Calculated properties

1. monoclinic indium monoselenide: PET-MAD-S 1.6+D3(BJ) (machine-learned potential) (remark: doubtful: it relaxed to a cell whose proportions differ from the given one's by over 8%) volume 26.9 Å³ per atom
2. ordered Ba0.5Ca0.5ZrO3 [P4/mmm, #123]: SevenNet-0 (machine-learned potential) volume 14.9 Å³ per atom
3. gallium arsenide (GaAs): PBE volume 23.7 Å³ per atom [lab value: volume = 22.59 Å³/atom (diffraction)]
4. ordered Ta0.5Nb0.5C [C2/m, #12]: PET-MAD-S 1.6 (machine-learned potential) volume 11.2 Å³ per atom
5. ordered ZnS0.6Se0.4 [R3m, #160]: PBEsol volume 20.4 Å³ per atom
6. Ag2CaNI [P4/mmm, #123]: PBEsol (remark: doubtful) volume 19.5 Å³ per atom
7. zinc-blende MgSe [F-43m]: PBE+D3 volume 26.0 Å³ per atom
8. tungsten cobalt platinum phosphide (W2CoPtP2) [Pmn21, #31]: PBE volume 13.6 Å³ per atom
9. tetragonal WO3 [P4/ncc]: PBEsol volume 13.6 Å³ per atom [lab value: volume = 13.74 Å³/atom (diffraction)]
10. W-Mo compound W4Mo3 [I4/mmm, #139]: EAM (force field) volume 15.9 Å³ per atom
11. nickel monosilicide (NiSi) [Pmmn, #59]: MACE-MPA-0 (machine-learned potential) (remark: doubtful: it relaxed to a cell whose proportions differ from the given one's by over 8%) volume 11.5 Å³ per atom [lab value: NiSi (Pnma): volume = 12.10 Å³/atom (diffraction)]
12. strontium barium lead fluoride (SrBaPbF6) [P3m1, #156]: PBE volume 18.7 Å³ per atom
13. magnesium metagermanate (MgGeO3) [C2/m, #12]: MACE-MPA-0 (machine-learned potential) volume 11.3 Å³ per atom [lab value: MgGeO3 (C2/c): volume = 10.88 Å³/atom (293 K, diffraction)]
14. ordered In0.5Ga0.5P [P3m1, #156]: PET-OMat-S (machine-learned potential) volume 23.6 Å³ per atom
15. ordered Mg0.25Cd0.75O [P3m1, #156]: SevenNet-0 (machine-learned potential) volume 15.8 Å³ per atom
16. wolframite nickel tungstate: PBEsol volume 10.4 Å³ per atom [lab value: volume = 10.65 Å³/atom (diffraction)]
17. ordered InAl0.5Ga0.5O3 [R3, #146]: MACE-MPA-0 (machine-learned potential) volume 11.2 Å³ per atom
18. BaIn2SiGe [I4mm, #107]: PET-OMat-S (machine-learned potential) volume 27.5 Å³ per atom
19. ordered SnS1.5Se0.5 [P21/m, #11]: rev-vdW-DF2 volume 24.0 Å³ per atom
20. Li4InVO6 [Cm]: PET-OMAD-S+D3(BJ) (machine-learned potential) volume 11.1 Å³ per atom
21. barium calcium lead oxide (BaCa2PbO) [P4/mmm, #123]: revPBE+D3(BJ) volume 26.6 Å³ per atom
22. titanium chromium molybdenum nitride (Ti3CrMo2N6) [P-6, #174]: PBEsol volume 10.0 Å³ per atom
23. B1 cesium hydride: optB88-vdW volume 31.9 Å³ per atom [lab value: volume = 32.40 Å³/atom (diffraction)]
24. monoclinic AlNbO4 [C2/m]: PBE volume 12.0 Å³ per atom